At the DFT (PBE) level, TiMoC2 (No. 166) (+2.4% uniaxial deformation along [0001]) shows a DOS within ~0.2 eV of E_F of 0.337 states/eV per atom, a mean Fermi speed of 5.039 10⁵ m/s, a total energy per atom referenced to zero strain of 8.104 meV atom⁻¹ and a σ (uniaxial, tension positive) of 10.81 GPa.
According to r²SCAN+D3(BJ), SnZrS4 (No. 164) (remark: doubtful) has a cell length c of 23.53 Å.
According to DFT-LDA, B2NP (No. 25) has an electron effective mass of 0.65 m_0.
According to PET-OMat-S (machine-learned potential), TiNb7N8 (No. 10) (remark: without LO-TO splitting) has an ω_max(Γ) of 553 1/cm.
As measured, unstrained Si3N4 (P63/m) has a volume of 10.40 Å³/atom (295 K, diffraction). At the DFT (PBEsol) level, beta-Si3N4 (biaxial ε_∥ = -2%, (10-10) plane) shows an average volume per atom of 10.2 A^3/atom.
At the DFT (PBE) level, a nanosheet of VSn2S6 shows a DOS within ~0.2 eV of E_F of 0.507 states/eV per atom and a maximum site-projected spin moment of 0.000 μ_B.
According to MACE-MPA-0 (machine-learned potential), ZrTaCSi (No. 160) has a modulus of rigidity (Hill average) of 49.16 GPa, a Young's modulus (Voigt–Reuss–Hill average) of 131.0 GPa, an elastic modulus C11 of 261.7 GPa, an elastic modulus C12 of 115.3 GPa, an elastic modulus C13 of 102.0 GPa and an elastic modulus C33 of 120.8 GPa.
According to DFT (PBEsol), PbSi3C4 (No. 156) has an elastic modulus C13 of 61.89 GPa, an elastic modulus C33 of 443.4 GPa and an elastic modulus C44 of 103.8 GPa.
At the DFT (PBEsol) level, GaAlSe3 (No. 148) shows a bulk modulus of 76 GPa.
According to DFT (PBE), WCoSi (No. 38) (+1.6% strain along [010], no Poisson relaxation) has a computed band-gap energy of 0.00 eV.
At the SCAN level, a nanosheet of C (under an in-plane biaxial strain of +3.2%) shows a minimum optical phonon frequency ω_min at the Γ point (imaginary modes negative) of 853.7 1/cm.
As measured, NiTiO3 (R-3) has a saturation moment per atom of 0.446 μB (in a saturating field, 1.5 K, pulsed-field magnetisation). At the WC level, LiNbO3-type NiTiO3 shows a magnetization M of 0.00 μB per atom.